crystal & symmetry & method & mean atomic volume [Å³ per atom] & observed \\
\hline
PdAcSi3 & I4mm, tetragonal & r²SCAN & 19.3 & - \\
AlLu2 & I4/mcm, tetragonal & r²SCAN+rVV10 & 25.3 & - \\
AgBiTe3 & R3m & GGA-PBEsol & 31.2 & - \\
stannite-type copper cadmium tin selenide & - & r²SCAN+rVV10 & 24.2 & volume = 24.26 Å³/atom (diffraction) \\
SrRh2As2 & I4/mmm & r²SCAN & 19.9 & - \\
Ni3S8 & R-3, rhombohedral & r²SCAN & 16.2 & - \\
Ir2FeGa & Fm-3m & r²SCAN & 13.7 & - \\
monoclinic niobyl phosphate & - & r²SCAN & 14.3 & volume = 14.10 Å³/atom (diffraction) \\
Zn2H3BF4 & Pmn21, orthorhombic & HSE06+D3 & 12.3 & - \\
SnIrMg & F-43m, cubic & GGA-PBEsol & 20.1 & - \\
PbMgY & P4/nmm, tetragonal & r²SCAN & 26.5 & - \\
Tl3Sb & Pm-3m & r²SCAN & 30.4 & - \\
Cu2PtNiSr4 & P-6m2, hexagonal & r²SCAN & 31.2 & - \\
CaGeS2 & P21/m, monoclinic & r²SCAN & 26.3 & - \\
Mn4ThAs4 & P2/m, monoclinic & r²SCAN & 23.6 & - \\
Al2Mn & I4/mmm, tetragonal & r²SCAN & 14.4 & - \\